## rock-salt AlAs (Fm-3m)
rev-vdW-DF2 results
V/N: 19 A^3/atom
observed: AlAs (F-43m): volume = 22.67 Å³/atom (diffraction)

## InFrTe2 (P63/mmc, #194)
GGA-PBEsol results
remark: doubtful
ε∞ (isotropic average): 10.03
long-wavelength index of refraction (isotropic average): 3.168

## InHg2AuTe4 (I-42m, #121), keeping the AgHg2InTe4 lattice
GGA-PBEsol results
calculated VBM–CBM gap: 0.0 eV

## stannite-type CdCu2SiTe4
GGA-PBEsol results
remark: without LO-TO splitting
highest Γ-point phonon frequency: 350 1/cm

## ZnHgCd2Te4 (P3m1, #156)
rMS-RPBEl results
formation energy per atom: -0.4 eV atom⁻¹

## HfSc2SrO6 (R-3, #148)
MACE-MPA-0 (machine-learned potential) results
formation energy per atom: -3.6 eV atom⁻¹

## Mo3Ti (P4/mmm, #123)
LDA results
V/N: 15 A^3/atom

## AlIrPt2Co2 (P4mm, #99)
optB86b-vdW results
DOS within ~0.2 eV of EF: 1.118 states/eV per atom
spin polarisation of the electronic states near the Fermi level: -48.31 %
max. atomic spin moment ms: 1.871 μ_B

## Ni4Mn3Co (P4/mmm, #123)
GGA-PBEsol results
remark: not the ground state
DOS within ~0.2 eV of EF: 1.320 states/eV per atom
spin polarisation of the electronic states near the Fermi level: 11.20 %
max. atomic spin moment ms: 1.777 μ_B

## SnInCu (F-43m, #216)
PET-OMat-S (machine-learned potential) results
V/N: 22 A^3/atom

## InCuSn2 (P4/mmm, #123)
MACE-MPA-0 (machine-learned potential) results
bulk modulus K: 54 GPa

## BaB2GeO6 (R-3, #148)
r2SCAN+D3(BJ) results
remark: without LO-TO splitting
highest Γ-point phonon frequency: 1246 1/cm

## WTaNbRu3 (P4mm)
GGA-PBEsol results
product of resistivity and electron mean free path in the ab plane: 6.464 10⁻¹⁶ Ω m²
out-of-plane (c-axis) ρλ product: 10.31 10⁻¹⁶ Ω m²
ν (Hill average): 0.376
longitudinal acoustic velocity (polycrystalline average): 5.047 km/s
polycrystalline shear wave velocity: 2.248 km/s
Debye temperature from elastic constants: 304.5 K

## BaTaO3 (Cmmm), on the lattice of SrTaO3
HSEsol results
DOS within ~0.4 eV of EF: 0.182 states/eV per atom

## Cu2LaGeSi (I4mm, #107)
HISS results
lowest zone-centre optic mode frequency (negative when imaginary): 87.29 1/cm

## Ca2AlTaO6 (Fm-3m)
SCAN+rVV10 results
formation energy per atom: -3.4 eV atom⁻¹

## Sb2SO6 (C2/c, #15), (010)-plane biaxial strain: -2.25%
GGA-PBEsol results
V/N: 13 A^3/atom

## Mo3Nb2Ti (P4/mmm, #123)
r2SCAN+SOC results
calculated VBM–CBM gap: 0.0 eV

## Cs2PoI6 (I4/m, #87), (001) biaxial strain, ε∥ = +4.5%, ε⊥ = 0
GGA-PBEsol results
calculated VBM–CBM gap: 1.6 eV

## Al2GaB2Sb5 (R3m, #160)
GGA-PBEsol results
remark: without LO-TO splitting
highest Γ-point phonon frequency: 564 1/cm

## MoTiGe2Si2 (Amm2, #38), under uniaxial strain of +2% in the [001] direction, other dimensions fixed
r²SCAN results
lowest zone-centre optic mode frequency (negative when imaginary): 134.8 1/cm

## SiO2 (Ibam)
HSE results
calculated VBM–CBM gap: 7.5 eV
observed: SiO2 (phase not stated): band gap = 9.0 eV (indirect)

## Pt3Rh (Pmmm, #47)
r²SCAN results
Debye temperature from elastic constants: 283.8 K

## rubidium lead triiodide (I4/mcm, #140), keeping the CsPbI3 lattice
GGA-PBEsol results
calculated lowest direct band-gap energy E_dir: 1.427 eV